zinc telluride in F-43m by DFT-r2SCAN → static permittivity 10 [measured: static permittivity 10.4 (zincblende)]
cesium erbium sulfide (CsErS<sub>2</sub>) in R-3m by HSEsol → static permittivity 12
ZnAl2O4 in R-3 by r²SCAN0 → static permittivity 6 [measured: ZnAl2O4 (Fd-3m): static permittivity 8.5 (microwave dielectric measurement)]
magnesium vanadium oxide (MgVO<sub>2</sub>) in R-3m by r²SCAN+U, with HSE06's ε∞ → static permittivity 9
iron chromium vanadium oxide (Fe<sub>3</sub>CrV<sub>4</sub>O<sub>16</sub>) in P2/m by r²SCAN+U, with HSE06's ε∞ → static permittivity 13
Ag2ZnSnS4 in I-42m by DFT-HSE06 → static permittivity 9
MgAl2O4 spinel in Fd-3m by DFT-HSE06 → static permittivity 8 [measured: static permittivity 8.4 (spinel, single crystal, 298 K, at 1 MHz)]
ordered ZnSn<sub>0.5</sub>Ge<sub>0.5</sub>P<sub>2</sub> in I-4 by r²SCANh → static permittivity 12